cubic perovskite BaZrO₃ by LAK (remark: doubtful: it includes the strain energy of another functional's geometry) => heat of formation -3.6 eV per atom; vs measured: formation enthalpy = -1780 kJ/mol (298 K, Barin's thermochemical tables)
TaWS4 (P-6m2) by DFT-LDA => DOS within ~0.4 eV of EF 0.332 states/eV per atom
Al1 C1 Ni3 (Pm3̄m) by GGA-PBEsol => cell length a 3.730 Å, mass density 6.884 g/cm3, average distance from each atom to its closest neighbor 2.019 Å, average distance between Al and its 12 nearest neighbours 2.637 Å
Sb1 Sc1 Se1 Te2, freestanding sheet, two layers, parallel, Se over Te by PBE+D3(BJ) (remark: doubtful) => ionization energy 5.6 eV
Sr2SeS (P4/nmm), 4 + 4 superlattice by GGA-PBE => directional harmonic mean hole mass ⟨1/mh*⟩⁻¹ 0.516 m₀
Ir1 Re3 (I4/mmm) by GGA-PBEsol => mean atomic volume 14 A^3/atom
Br3 Cl3 Cs2 Sn1 (R3m), 1 + 1 superlattice by GGA-PBEsol => me* 0.42 m₀
Ce1 Cu4 Ge2 Si2 Y1 (P4mm), 1 + 1 superlattice by r2SCAN meta-GGA => DOS within ~0.4 eV of EF 0.662 states/eV per atom, spin polarisation in the vicinity of the Fermi level 50.63 %, largest local spin magnetic moment μ_spin 0.501 μ_B
Br2 Pb1, freestanding sheet, two layers, parallel, Br over Br by rev-vdW-DF2 => cell length a 4.387 Å, average distance from each atom to its closest neighbor 3.056 Å, z_max − z_min of the atomic positions 10.65 Å, center-to-center interlayer distance 7.231 Å
As1 Cd2 I1, freestanding sheet, two layers, turned 180°, I over As by revPBE+D3(BJ)+SOC (remark: doubtful) => conduction band minimum below the vacuum level 3.8 eV
Bi1 S1 Sb1 Te2, freestanding sheet by r²SCAN+D3(BJ) => cell length a 4.188 Å, average distance from each atom to its closest neighbor 2.925 Å, z_max − z_min of the atomic positions 7.218 Å
In1 Se1, freestanding sheet, two layers, turned 180°, Se over a hollow by r²SCAN+D3(BJ) => computed Eg^dir 1.442 eV
cubic perovskite CsSnI₃ by GGA-PBE => computed Eg 0.5 eV
Br6 Cd1 Cs2 Pb1 (P4/mmm), 2 + 2 superlattice by PBEsol+D3 => heat of formation -1.7 eV per atom
SrLaGe4 (P6/mmm), 1 + 1 superlattice by PET-OMAD-S (machine-learned potential) => isotropic shear modulus μ (Hill approximation) 12.25 GPa, aggregate Young's modulus Y (VRH) 34.12 GPa, elastic tensor component C11 74.62 GPa, elastic tensor component C12 69.65 GPa, elastic tensor component C13 28.98 GPa, elastic tensor component C33 78.03 GPa
C1 N1 Ta1 W1 (Pmm2) by SCAN => DOS within ~0.4 eV of EF 0.103 states/eV per atom